| Formula | Space group | System | measured | Theory | Remark | Result |
|---|---|---|---|---|---|---|
| hexagonal LiO | P63/mmc | Hf substituting for Li (site 2 of 2), 1 in 16 | - | r2SCAN meta-GGA | - | net spin magnetization integrated over the cell 3 Bohr magnetons; maximum spin magnetic moment on a single atom 0.409 Bohr magnetons |
| Al9CoRuMo | R3 | - | - | DFT (PBEsol) | - | electronic density of states near the Fermi level (within about 0.4 eV) 0.383 states/eV per atom; spin polarization around the Fermi energy -33.54 %; maximum spin magnetic moment on a single atom 0.949 Bohr magnetons |
| Fe2Cs4O5 | C2/c | neutral vacant O site (site 2 of 3), 44 atoms/cell | - | HSE06 hybrid DFT | not the ground state | calculated width of the largest electronic gap close to EF 1.793 eV; calculated energy gap between occupied and unoccupied states 1.793 eV; net spin magnetization integrated over the cell 38 Bohr magnetons; maximum spin magnetic moment on a single atom 3.864 Bohr magnetons |
| SrPd2GaSi | P4/nmm | (100) surface, 4.3 Å film | - | r2SCAN meta-GGA | - | average nearest-neighbor distance 2.526 Å; film thickness (nucleus to nucleus) 2.373 Å; closest atom–atom distance 2.376 Å |
| KHBr2 | P63/mmc | (11-20) surface, 7.7 Å film | - | r2SCAN meta-GGA | - | electron affinity (EA) 1.30 eV |
| RhNaSe2 | R-3m | - | - | r2SCAN meta-GGA | - | cell parameter a 3.779 Å; length of lattice vector c 19.68 Å |
| TaScC2 | Pmmn | neutral vacant Sc site, 32 atoms/cell | - | r2SCAN meta-GGA | - | average outward displacement of the defect's nearest neighbors 0.057 Å; largest displacement of a host atom 0.094 Å |
| PuSb | Fm-3m | - | ordered moment = 0.75 μB (for Pu, at a low temperature, by neutron diffraction, on a single crystal) | DFT (PBEsol) | - | electronic density of states near the Fermi level (within about 0.4 eV) 3.587 states/eV per atom; spin polarization around the Fermi energy 94.27 %; maximum spin magnetic moment on a single atom 4.842 Bohr magnetons |
| KLiO | Cmce | (001) surface, 12.8 Å film | - | HLE16 | - | electron affinity (EA) 1.63 eV |
| TiZrAs2(11-20) | R3m | 3.7 Å thin film | - | PET-OMat-S (machine-learned potential) | - | surface energy σ 1.13 J m⁻² |
| Zn4CdMgS6 | R3 | Al dopant on a Cd site, 1 out of 4 | - | r2SCAN+D4 | - | calculated width of the largest electronic gap close to EF 2.745 eV; calculated energy gap between occupied and unoccupied states 0.000 eV |
| Mg4SrBa5 | P4/mmm | Li dopant on a Mg site (site 1 of 2), 1 out of 16 | - | r2SCAN meta-GGA | - | electronic density of states near the Fermi level (within about 0.4 eV) 1.030 states/eV per atom |
| TiRb2F5 | P4/mmm | O dopant on a F site (2-fold site), 1 out of 20 | - | r2SCAN meta-GGA | - | electronic density of states near the Fermi level (within about 0.4 eV) 0.231 states/eV per atom; spin polarization around the Fermi energy 99.88 %; net spin magnetization integrated over the cell 3 Bohr magnetons; maximum spin magnetic moment on a single atom 0.722 Bohr magnetons |
| Ni14CrNb | P4/mmm | neutral vacant Ni site (site 3 of 5), 32 atoms/cell | - | DFT (PBEsol) | - | average outward displacement of the defect's nearest neighbors -0.018 Å; largest displacement of a host atom 0.024 Å |
| MoGaO3 | C2/c | (110) surface, 13.4 Å film | - | DFT (PBEsol) | not the ground state | electron affinity (EA) 4.02 eV |
| YbIr | Pm-3m | (110) surface, 6.9 Å film | - | N12 | doubtful | electronic density of states near the Fermi level (within about 0.2 eV) 1.113 states/eV per atom |